| crystal | space group | system | functional | remark | cell volume per atom [Å³/atom] | lab value |
|---|---|---|---|---|---|---|
| pyrochlore Lu2V2O7 | Fd-3m | -2.4% uniaxial strain along [110] | r2SCAN+D3(BJ) | - | 10.8 | - |
| trigonal AgLi2LaP2 | P-3m1 | -3% uniaxial strain along [0001] | r2SCAN+SOC | - | 17.9 | - |
| hexagonal AuGaO2 | P63/mmc | - | r2SCAN-L | - | 12.3 | - |
| MgNi2Al | P4/mmm | +1.5% uniaxial strain along [110] | AM05 | - | 12.8 | - |
| ZrTiO4 | C2 | +3% biaxial strain in the (001) plane | rigid-ion Morse (force field) | doubtful | 13.4 | - |
| Ga5P2As2Sb | Imm2 | - | GFN1-xTB (tight binding) | - | 24.3 | - |
| tetragonal SrZrN2 | P4/nmm | - | DFT-PBEsol | - | 16.7 | - |
| tetragonal RbNa2BN2 | I4/mmm | - | WC | - | 15.7 | - |
| cubic LiYCu4 | F-43m | - | DFT-PBEsol | - | 14.5 | - |
| tetragonal Zr2CuAs4 | P-4m2 | - | MACE-MPA-0 (machine-learned potential) | - | 18.4 | - |
| Cs2Rb2BeP2 | R-3m | - | PET-OMAD-S (machine-learned potential) | - | 37.0 | - |
| orthorhombic YCo2P2 | Fmmm | - | DFT-HSE06 | - | 13.6 | - |
| trigonal ordered GaP0.5As0.5 | P3m1 | -0.5% biaxial strain in the (0001) plane | vdW-DF2 | - | 24.3 | - |
| cubic Fe2Rh | Fd-3m | - | DFT-HSE06 | - | 13.2 | - |
| cubic antiperovskite Ca3GeO | Pm-3m | at 8 GPa | MACE-MPA-0 (machine-learned potential) | - | 19.5 | Ca3GeO (Pm-3m) at ambient pressure: volume = 21.14 Å³/atom (diffraction) |
| rhombohedral In3Ga5P2As6 | R3m | - | r2SCAN+D4 | - | 23.9 | - |
| monoclinic Ag2CuGaF6 | C2/m | - | SevenNet-l3i5 (machine-learned potential) | - | 14.9 | - |
| hexagonal titanium(II) oxide | P-62m | - | GFN1-xTB (tight binding) | - | 10.1 | TiO (Fm-3m): volume = 9.89 Å³/atom (diffraction) |
| monoclinic BiAs3S6 | P21/m | - | r2SCAN+D3(BJ) | - | 22.6 | - |
| trigonal MgYCu2Ga2 | P-3m1 | - | PET-OMat-S (machine-learned potential) | - | 17.7 | - |
| rhombohedral Al2GaSb3 | R3 | - | DFT-r2SCAN | - | 29.3 | - |
| orthorhombic Cs2CdS2 | Ibam | -0.8% biaxial strain in the (010) plane | DFT-PBEsol | - | 33.4 | - |
| LaBrI2 | P21/m | - | r2SCAN+D3(BJ) | - | 36.3 | - |
| Ca2FeWO6 | Fm-3m | - | AM05 | doubtful: the cells may be in different spin or electronic states, so their differences needn't come from the stated change | 11.4 | - |
| monoclinic RbPBr6 | C2/m | - | DFT-PBEsol | - | 33.5 | - |
| NiAs-type aluminium arsenide | - | +2.4% biaxial strain in the (0001) plane | GFN1-xTB (tight binding) | doubtful: it relaxed to a cell whose proportions differ from the given one's by over 8% | 17.3 | unstrained AlAs (F-43m): volume = 22.67 Å³/atom (diffraction) |
| Mg2NiZn3 | R-3m | - | TM | - | 14.7 | - |
| Cd2Sn2AsP2Sb | C2 | - | PET-OMat-S (machine-learned potential) | - | 29.4 | - |
| wolframite-type gallium orthotantalate | - | +1% uniaxial strain along [100] | MACE-MPA-0 (machine-learned potential) | - | 11.0 | - |
| rock-salt CaTe | Fm-3m | - | DFT-HSE06 | - | 32.5 | volume = 31.93 Å³/atom (diffraction) |
| tetragonal YScSi | I4/mmm | - | DFT-r2SCAN | - | 22.9 | - |
| tetragonal ordered Ga0.75Al0.25N | I-42m | - | GFN1-xTB (tight binding) | - | 12.8 | - |